When C16H8N2 (P-1) at ambient pressure is measured, the volume is 10.40 Å³/atom (293 K, diffraction).
Task: estimate the HSE06+D3 result for C16H8N2 [P-1, triclinic] (pressure: 3 GPa).
Answer: volume 9.0 Å3/atom

Q: What does PET-OMAD-S (machine-learned potential) give for Al5Ga3P6Sb2 [Cm, monoclinic]?
A: The lowest ω_opt(Γ) (< 0 if imaginary) is 49.67 cm⁻¹.

Task: estimate the r²SCAN+rVV10 result for NbMoSeTe3 [P-6m2] (-0.75% uniaxial strain along [1-100]).
Answer: lattice parameter along the a axis 3.541 Å, c 27.53 Å, density 7.190 g/cm^3, average nearest-neighbor distance ⟨dNN⟩ 2.708 Å, minimum first-shell distance around Nb 2.617 Å and maximum distance from Nb to its first-shell neighbors 2.781 Å

Task: estimate the HSE06 result for PbBiSbB2O7 [R3, rhombohedral].
Answer: theoretical E_gap 2.93 eV

Q: What does LDA give for Ga2STe2 [Imm2, orthorhombic]?
A: The direction-averaged hole mass mh (harmonic mean) is 0.384 m_e.

Task: estimate the r²SCAN result for CaHfN2 [Imma] (P-1 order).
Answer: DOS near EF (about ±0.4 eV) 0.072 states/eV per atom and E − E(R-3m ordering) 176.9 meV atom⁻¹

Q: What does HSE06+D3(BJ) give for Hf4ZrS10 [C2/m, monoclinic] (shear strain of +1.5% between the [010] and [001] directions)?
A: The theoretical minimum direct band gap is 1.800 eV.

Q: What does r²SCAN give for Fe3CoPt2 [P2/m, monoclinic] (under biaxial strain of -3.6% in the (010) plane, other dimensions fixed)?
A: The DOS near EF (about ±0.2 eV) is 0.389 states/eV per atom, the spin polarization P close to the Fermi level is -37.24 % and the maximum local spin moment is 3.007 μ_B.

Task: estimate the PET-OMat-S (machine-learned potential) result for α-Ti [P63/mmc].
Answer: lowest ω_opt(Γ) (< 0 if imaginary) 154.5 cm⁻¹

Q: What does r²SCAN+rVV10 give for TiPtSi [P6_3mc, hexagonal]?
A: The ΔHf is -1.01 eV atom⁻¹.

Q: What does SevenNet-l3i5 (machine-learned potential) give for ScTi2Mn3 [P4/mmm, tetragonal] (remark: without LO-TO splitting)?
A: The maximum zone-center phonon frequency (no LO-TO splitting) is 301 cm⁻¹.

Q: What does PBEsol give for HfScRu [Pmmm, orthorhombic]?
A: The DOS near EF (about ±0.4 eV) is 0.799 states/eV per atom.

Task: estimate the PET-OMat-S (machine-learned potential) result for CrAu7 [P4/mmm].
Answer: lowest ω_opt(Γ) (< 0 if imaginary) 52.86 cm⁻¹

Measurements on Cu2CdSnS4 (I-42m) find a band gap of 1.39 eV (tetragonal).
Task: estimate the HSE06 result for stannite-type copper cadmium tin sulfide.
Answer: theoretical minimum direct band gap 1.055 eV

Q: What does PBEsol give for Os2B3 [P63/mmc]?
A: The single-crystal elastic constant C44 is 227.8 GPa, the Poisson's ratio (Voigt–Reuss–Hill average) is 0.254, the vL (polycrystal) is 6.630 km/s, the isotropic aggregate VS is 3.806 km/s and the Debye temperature from elastic constants is 594.9 K.

Q: What does rev-vdW-DF2 give for GeH4 [C2/c]?
A: The structural energy difference relative to the P212121 form is 126.0 meV atom⁻¹.

Task: estimate the MACE-MPA-0 (machine-learned potential) result for Ta3Cu5 [P4/mmm] (+0.8% biaxial strain in the (001) plane).
Answer: strain energy Es 0.919 meV atom⁻¹ and average in-plane stress (tensile positive) 1.254 GPa

Task: estimate the N12-SX result for ErAgTe2 [P-421m].
Answer: magnetic moment 0.75 μ_B/atom

Q: What does r²SCAN give for cubic Mn3Ga [Fm-3m, cubic] (biaxially strained by +2% in the (111) plane) (remark: doubtful)?
A: The strain energy Es is 7.262 meV atom⁻¹ and the average in-plane stress (tensile positive) is 4.421 GPa.

Task: estimate the TASK result for H-type lanthanum disilicate [P-1, triclinic] (-0.8% strain applied along the [010] axis).
Answer: theoretical minimum direct band gap 6.147 eV

Task: estimate the rev-vdW-DF2 result for Nb3MoN4 [P-6m2, hexagonal].
Answer: volume 10.5 Å3/atom

Q: What does r²SCAN-L give for Ru6AlSi [P4/mmm, tetragonal]?
A: The volume is 13.7 Å3/atom.

Task: estimate the PET-OMat-S (machine-learned potential) result for W4Pd5Pt3 [C2] (remark: without LO-TO splitting).
Answer: maximum zone-center phonon frequency (no LO-TO splitting) 213 cm⁻¹

Q: What does PBEsol give for Ta5NbS8 [Pm, monoclinic] (pressure: 3 GPa)?
A: The volume is 18.2 Å3/atom.

Task: estimate the HSE06+D3 result for C4H8N2O2Se [P-1, triclinic] (+3% strain along [010], no Poisson relaxation).
Answer: theoretical minimum direct band gap 3.575 eV, direction-averaged hole mass mh (harmonic mean) 4.705 m_e and uniaxial stress (+ tensile, − compressive) 0.370 GPa

Q: What does PBEsol give for cesium tetrachloromanganate(II) [I4/mmm, tetragonal] (remark: not the ground state)?
A: The magnetic moment is 0.71 μ_B/atom.

Q: What does MACE-MPA-0 (machine-learned potential) give for rhombohedral BiAlO3?
A: The volume is 11.6 Å3/atom.

In experiments on unstrained SiO2 (P42/mnm), the optical gap is 8.75 eV (single crystal, 290 K, optical absorption threshold).
Q: What does HSE06 give for keatite (SiO2) [P43212] (+1.2% shear strain between [001] and [110])?
A: The theoretical minimum direct band gap is 7.495 eV.

Q: What does r²SCAN give for W5As4 [I4/m, tetragonal] (at the lattice parameters of W5P4)?
A: The average nearest-neighbor distance ⟨dNN⟩ is 2.466 Å and the average nearest-neighbor distance at the 6-coordinate As site is 2.577 Å.

Task: estimate the PET-OMat-S (machine-learned potential) result for Ag7Cu [R-3m, rhombohedral].
Answer: ΔHf 0.04 eV atom⁻¹

Q: What does M05-2X give for TlNiRhCl6 [P-31m, trigonal]?
A: The maximum local spin moment is 1.733 μ_B.

Task: estimate the GFN1-xTB (tight binding) result for GaAl5P6 [P31m, trigonal] (+1% strain applied along the [11-20] axis).
Answer: strain energy Es 0.692 meV atom⁻¹ and uniaxial stress (+ tensile, − compressive) 0.999 GPa